DFT results

willemite-II Si3N4 in I-43d, (001)-plane biaxial strain: -1.5%, cell clamped out of plane / GGA-PBEsol / lowest zone-center optical phonon frequency (negative if imaginary) 268.1 cm-1 / orientationally averaged electronic relative permittivity εr,∞ 4.697 [expt.: unstrained Si3N4 (phase not stated): electronic permittivity 4]
InGaO3 in C2/m / GGA-PBEsol / ΔHf -1.73 eV atom⁻¹
R-phase BiFeO3, +1.5% (0001) biaxial strain / GGA-PBEsol / calculated lowest direct bandgap 0.864 eV
SnPt2S2Te3Se, freestanding sheet, εxx = +2.4%, other strain components zero, x ∥ shortest lattice vector / r2SCAN+rVV10 (remark: doubtful) / electron affinity χ 4.21 eV
LaCuOSe in P4/nmm / MACE-MPA-0+D3(BJ) (machine-learned potential) / volume 17.6 Å³/atom [expt.: volume 18.19 Å³/atom (diffraction)]
Zn2SeTe in R3m / PET-OMat-S+D3(BJ) (machine-learned potential) / arithmetic mean of the Voigt and Reuss shear moduli 22.59 GPa / isotropic Young's modulus in the Voigt–Reuss–Hill (VRH) scheme 59.41 GPa / C11 90.41 GPa / C12 36.76 GPa / C13 32.22 GPa / C33 97.62 GPa
In3I2Br in P-6m2 / GGA-PBE / average electron effective mass 0.21 m_0
LaIn3 in Pm-3m / GGA-PBE / volume 27.6 Å³/atom
Ti3ReS8 in P-6m2 / optB86b-vdW (remark: doubtful: it includes the strain energy of another functional's geometry) / ΔHf -1.12 eV atom⁻¹
Os3Ga in Fm-3m / DFT-LDA / calculated bandgap 0.00 eV
w-AlN, +2.4% (0001) biaxial strain / HSE06@PBE / calculated lowest direct bandgap 5.017 eV [expt.: unstrained AlN (adamantine, P63mc): band gap 6.2 eV (300 K)]
B2NSb in P-6m2 / rev-vdW-DF2 / volume 15.6 Å³/atom
In3GaO6 in R3 / vdW-DF-cx / volume 12.2 Å³/atom
HfGe3O8 in Cmmm, -3.6% biaxial strain in the (001) plane, other dimensions held / HSE06@PBE / calculated lowest direct bandgap 4.588 eV
alpha-Zn3V2O8 / r²SCAN / maximum atom-resolved spin moment 0.000 μ_B
WMo2N3 in C2/m / MACE-MPA-0 (machine-learned potential) / ΔHf -0.33 eV atom⁻¹